First-principles data

* monoclinic Au1 Bi1 O6 Sr2 in #12: optB86b-vdW (remark: doubtful: it includes the strain energy of another functional's geometry) ΔHf -1.8 eV atom⁻¹
* α-RbN3 in #140: LDA (remark: doubtful: it includes the strain energy of another functional's geometry) ΔHf -0.4 eV atom⁻¹ [observed: formation enthalpy -0.29 kJ/mol]
* trigonal C2 Sn1 Zr1 in #156: RPA@r²SCAN ΔHf 0.2 eV atom⁻¹
* trigonal In3 Ni2 in #164: LDA ΔHf -0.2 eV atom⁻¹ [observed: formation enthalpy -104 kJ/mol, or -0.215 eV per atom (at 298 K)]
* trigonal Bi2 Mg2 Zn1 in #156: rev-vdW-DF2 (remark: doubtful: it includes the strain energy of another functional's geometry) ΔHf -0.1 eV atom⁻¹
* orthorhombic Cu3 Rh6 Si2 Sn1 in #71: HSE06 ΔHf -0.6 eV atom⁻¹
* LaScRhSi2 in I-4m2: r²SCAN ΔHf -1.0 eV atom⁻¹
* yuanjiangite (AuSn): PBEsol ΔHf -0.2 eV atom⁻¹ [observed: formation enthalpy -30.5 kJ/mol (hexagonal, 298 K)]
* LiHg2TlSe2O2 in C2: PBEsol ΔHf -0.5 eV atom⁻¹
* cubic As1 Ba2 in #225: TM ΔHf -0.9 eV atom⁻¹
* orthorhombic Hf1 Si1 in #63: MACE-MPA-0 (machine-learned potential) ΔHf -0.8 eV atom⁻¹ [observed: Hf1 Si1 (Pnma): formation enthalpy -34 kcal/mol (298 K, listed as formation energy)]
* orthorhombic Mo1 Nb1 Si2 in #44: PET-OMat-S (machine-learned potential) ΔHf -0.3 eV atom⁻¹